At the r2SCAN level, a neutral missing Al atom in Ta₃Al₂C (P4₁32, no. 213) shows a change in total supercell magnetisation on introducing a vacancy of 0.00 μ_B.
At the HSE06+D3 level, NiTi₆S₁₄ (R3̄, no. 148) shows a ρ of 3.23 g/cm3 and an energy relative to the most stable decomposition products of 129 meV atom⁻¹.
At the r2SCANh level, Sr₂SnO₄ (Cmce, no. 64) shows a calculated minimum direct band gap of 4.69 eV, a bandgap calculated with spin–orbit coupling (SOC) of 4.60 eV, a ρ of 5.76 g/cm3 and an energy relative to the most stable decomposition products of -10 meV atom⁻¹. When it is measured, the optical gap is 4.6 eV (roughly, at an unstated temperature, by optical absorption).
At the r2SCAN level, the (111) surface of Be2C (Fm-3m) shows an IP of 3.49 eV.